Calculated properties

1. CoGaGe (space group P4/nmm, No. 129), -2.4% (001) biaxial strain: LDA (remark: doubtful: the smearing may have much effect on the result) largest single-site spin moment (m_max) 0.000 μ_B
2. Ni₂In₃Bi (space group Fmm2, No. 42), lattice fixed to that of Ag₂In₃Bi: PBEsol average distance from each atom to its closest neighbor 2.872 Å, average Ni-site bond length (10 nearest neighbors) 2.903 Å
3. Pt₃Ni₃GeSi₂ (space group I4̄m2, No. 119): MACE-MPA-0 (machine-learned potential) Voigt–Reuss–Hill shear modulus 38.72 GPa, isotropic Young's modulus in the Voigt–Reuss–Hill (VRH) scheme 107.8 GPa, stiffness matrix element C11 216.8 GPa, stiffness matrix element C12 145.3 GPa, stiffness matrix element C13 148.9 GPa, stiffness matrix element C33 183.3 GPa
4. NaAg3HfTe4 (space group P-43m): AM05 compression modulus 30 GPa
5. B₂Al₅As₄Bi₃ (space group R3m, No. 160): PET-OMat-S (machine-learned potential) lowest q = 0 optical phonon frequency ν_opt (minus sign if imaginary) 26.18 cm^-1
6. VW₃Se₈ (space group Pmm2, No. 25), -1.5% (010) biaxial strain: PBEsol+DMFT calculated band-gap energy 0.00 eV
7. Mn₄Pt₂Pd₂CoNi₃ (space group I4mm, No. 107): r2SCAN net spin moment 1.68 Bohr magnetons per atom
8. Mo₃TaSe₄Te₄ (space group Pm, No. 6): LDA near-Fermi-level density of states (DOS, window half-width ≈ 0.4 eV) 0.382 states/eV per atom
9. RbCuMnTe₂ (space group I4̄m2, No. 119), -1.2% axial strain in the [001] direction: PBEsol net spin moment 1.00 Bohr magnetons per atom
10. C₃H₃N₃S₃ (space group P1̄, No. 2): r2SCAN+D3(BJ) volume per atom 13.4 Å³/atom [experiment: volume 13.54 Å³/atom (173 K, diffraction)]
11. W₃CrMn₈ (space group P3m1, No. 156): MACE-MPA-0 (machine-learned potential) volume per atom 12.4 Å³/atom
12. YLuCl2Br4 (space group C2): HSE06+BSE (remark: doubtful) Eb (lowest direct exciton) 1.391 eV, spectral position of the lowest-energy bright exciton 4.207 eV, n at 589 nm including e–h interaction 1.917